Calculated properties

Experiment gives SnO2 (P42/mnm) a volume of 11.92 Å³/atom (diffraction).
Task: estimate the DFT (r2SCAN) result for SnO₂ (No. 122).
Answer: volume 22.4 Å³ per atom

As measured, K2Se (Fm-3m) has a volume of 37.69 Å³/atom (diffraction).
Q: What does DFT (PBEsol) give for antifluorite K₂Se?
A: The volume is 36.9 Å³ per atom.

Experiment gives ZrS (P4/nmm) a volume of 19.88 Å³/atom (diffraction).
Q: What does AM05 give for ZrS (No. 129)?
A: The volume is 17.3 Å³ per atom.

Q: What does PET-OMAD-S (machine-learned potential) give for RuAl₂ (No. 139)?
A: The volume is 13.7 Å³ per atom.

Measurements on unstrained ZnS (F-43m) find a volume of 19.84 Å³/atom (diffraction).
Task: estimate the PBEsol+D3 result for cubic ZnS (+2% (001) biaxial strain).
Answer: volume 19.3 Å³ per atom

In the lab, unstrained CaC2 (P-1) shows a volume of 16.32 Å³/atom (diffraction).
Task: estimate the DFT (r2SCAN) result for CaC₂-I (uniaxial [110] strain of -3%).
Answer: volume 15.7 Å³ per atom

As measured, unstrained Ti (P63/mmc) has a volume of 17.64 Å³/atom (diffraction).
Q: What does MEAM (force field) give for α-Ti (No. 194) (+3% (0001) biaxial strain)?
A: The volume is 18.0 Å³ per atom.

Task: estimate the DFT (PBE) result for InGaAlN₃ (No. 156) (-2.4% (0001) biaxial strain).
Answer: volume 12.4 Å³ per atom

Experiment gives ScCu (Pm-3m) a volume of 17.26 Å³/atom (diffraction).
Task: estimate the DFT (r2SCAN) result for B2 ScCu (No. 221).
Answer: volume 17.0 Å³ per atom

Task: estimate the DFT (PBEsol) result for Al₃BN₄ (No. 215).
Answer: volume 9.2 Å³ per atom

In experiments on RbI (Fm-3m), the volume is 49.47 Å³/atom (diffraction).
Task: estimate the rev-vdW-DF2 result for rock-salt RbI (Fm-3m).
Answer: volume 49.5 Å³ per atom

Task: estimate the MACE-MPA-0 (machine-learned potential) result for HfSiC₂ (No. 160) (uniaxial [0001] strain of -1%).
Answer: volume 13.4 Å³ per atom

Task: estimate the PET-OMAD-S (machine-learned potential) result for Pb₂CdSTe₂ (No. 164).
Answer: volume 28.5 Å³ per atom

In experiments on unstrained AlSb (F-43m), the volume is 28.86 Å³/atom (diffraction).
Q: What does DFT (PBEsol) give for cubic AlSb (-1.5% (110) biaxial strain)?
A: The volume is 28.6 Å³ per atom.

In experiments on unstrained YNiSb (F-43m), the volume is 20.96 Å³/atom (diffraction).
Q: What does PET-OMat-S (machine-learned potential) give for half-Heusler YNiSb (uniaxial [001] strain of -1.5%)?
A: The volume is 21.2 Å³ per atom.

Experiment gives Au2Na (Fd-3m) a volume of 20.16 Å³/atom (diffraction).
Q: What does PET-OMAD-S (machine-learned potential) give for Au2Na (Fd-3m)?
A: The volume is 19.7 Å³ per atom.

Experiment gives Na2S (Fm-3m) a volume of 23.39 Å³/atom (diffraction).
Task: estimate the PET-OMAD-S (machine-learned potential) result for antifluorite Na₂S.
Answer: volume 23.0 Å³ per atom

Task: estimate the r2SCAN+D3(BJ) result for B₂NP (No. 8) (uniaxial [010] strain of +0.75%).
Answer: volume 9.6 Å³ per atom

Measurements on unstrained BN (F-43m) find a volume of 5.91 Å³/atom (diffraction).
Task: estimate the revTPSS result for BN (F-43m) (-4.5% biaxial strain in the (001) plane).
Answer: volume 5.5 Å³ per atom

Q: What does DFT (PBE) give for zinc-blende BeSe (F-43m)?
A: The volume is 17.3 Å³ per atom.

Q: What does GFN1-xTB (tight binding) give for cubic AlP (-1% (001) biaxial strain)?
A: The volume is 21.3 Å³ per atom.

Experimentally, RbBr (Fm-3m) has a volume of 40.65 Å³/atom (diffraction).
Task: estimate the DFT (PBEsol) result for rock-salt RbBr.
Answer: volume 40.1 Å³ per atom

Task: estimate the PET-OMAD-S+D3(BJ) (machine-learned potential) result for Al₂PSb (No. 115) (at a pressure of 4 GPa).
Answer: volume 22.5 Å³ per atom

Q: What does DFT-LDA give for LiAsH₆ (No. 148)?
A: The volume is 7.6 Å³ per atom.

In experiments on Li2AuSn (F-43m) at ambient pressure, the volume is 16.68 Å³/atom (diffraction).
Task: estimate the DFT-LDA result for Li₂AuSn (No. 216) (at a pressure of 8 GPa).
Answer: volume 14.8 Å³ per atom

When unstrained C (Fd-3m) is measured, the volume is 5.67 Å³/atom (293 K, diffraction).
Task: estimate the DFT-LDA result for C (R-3m) (-1% biaxial strain in the (0001) plane).
Answer: volume 8.7 Å³ per atom

Experiment gives CaS (Fm-3m) a volume of 23.03 Å³/atom (diffraction).
Task: estimate the PBE+D3 result for rock-salt CaS.
Answer: volume 22.7 Å³ per atom

Q: What does DFT (PBE) give for GaAl2N3 (P3m1) (-1% biaxial strain in the (0001) plane)?
A: The volume is 10.8 Å³ per atom.

When unstrained LiI (Fm-3m) is measured, the volume is 27.00 Å³/atom (diffraction).
Q: What does PBE+SOC give for LiI (Fm-3m) (-1% uniaxial strain along [001])?
A: The volume is 27.2 Å³ per atom.

Task: estimate the DFT (r2SCAN) result for SnSi5 (I-4m2) (-3% biaxial strain in the (001) plane).
Answer: volume 21.4 Å³ per atom

When Li (Im-3m) is measured, the volume is 21.05 Å³/atom (20 K, diffraction).
Task: estimate the DFT (PBE) result for Li (Im-3m).
Answer: volume 20.3 Å³ per atom

Measurements on KMgH3 (Pm-3m) find a volume of 13.04 Å³/atom (diffraction).
Q: What does DFT (PBEsol) give for KMgH3 (Pm-3m)?
A: The volume is 12.5 Å³ per atom.